Calculated properties

With DFT (r2SCAN), we obtain for Ti₂WCN₂ [I4mm] (P = 8 GPa) a volume per atom of 9.7 Å³/atom.
With DFT (r2SCAN), we obtain for MgHf4TiNi6 [Imm2] (+1% biaxial strain in the (001) plane) an electronic DOS in a window of about ±0.4 eV centered on the Fermi energy of 0.707 states/eV per atom, an elastic strain energy of 1.701 meV per atom and an average in-plane stress (tensile positive) of 1.881 GPa.
With DFT-LDA, we obtain for Cs4CrGeBr12 [R-3m] an electronic DOS in a window of about ±0.4 eV centered on the Fermi energy of 0.755 states/eV per atom, a DOS spin polarization near EF of 29.91 % and a maximum site-projected spin moment of 2.355 Bohr magnetons.
With DFT (PBEsol), we obtain for In3Ba2SrAsSb2 [Amm2] a volume per atom of 31.5 Å³/atom.
Calculations on TaCrAl₆ [P4/mmm] with TM yield an E_form of -0.24 eV per atom.
With SOGGA, we obtain for O [P4₂/mnm] a magnetization M of 1.00 μB/atom.
Calculations on FeCoPdMn [I-4m2] (at the lattice parameters of FePtPdMn) with DFT (PBEsol) yield a magnetization M of 0.09 μB/atom.
Calculations on HfZr₄Hg [P4/mmm] (at the lattice parameters of HfZr₄Zn) with WC yield an electronic DOS in a window of about ±0.2 eV centered on the Fermi energy of 1.063 states/eV per atom.
With PET-OMat-S (machine-learned potential), we obtain for Mn₂Ru₃Pt₂Ni₃ [P4/mmm] a lowest zone-center optical phonon frequency (negative if imaginary) of 52.91 1/cm.
Calculations on IrCo₅Ag₂ [Amm2] ([001] axis strained uniaxially by -0.5%) with DFT (r2SCAN) yield a computed VBM–CBM gap of 0.00 eV.
Calculations on CsBaP [F-43m] with SCAN+rVV10 yield a volume per atom of 41.1 Å³/atom.
With DFT (r2SCAN), we obtain for BaHfN₂O₈ [P-3m1] (remark: doubtful: two programs disagree under PBEsol) a direction-averaged hole mass mh (harmonic mean) of 2.579 mₑ.
Calculations on Zr₃Ti₃Sn₂Si [P-62m] with DFT (PBEsol) yield an incompressibility of 125 GPa.
Experimentally, Ag2CdSiS4 (Pmn21) has a band gap of 2.56 eV (powder, diffuse reflectance). Calculations on wurtz-stannite Ag₂CdSiS₄ with PBE0 yield a computed VBM–CBM gap of 2.93 eV.
Calculations on AgPtAu₆ [I4/mmm] (+2.25% biaxial (110) strain at constant perpendicular cell length) with DFT (r2SCAN) (remark: doubtful) yield an electronic DOS in a window of about ±0.2 eV centered on the Fermi energy of 0.295 states/eV per atom and an elastic strain energy of 16.75 meV per atom.
With MACE-MPA-0 (machine-learned potential), we obtain for Ca₂SnO₄ [Fddd] an E_form of -2.51 eV per atom.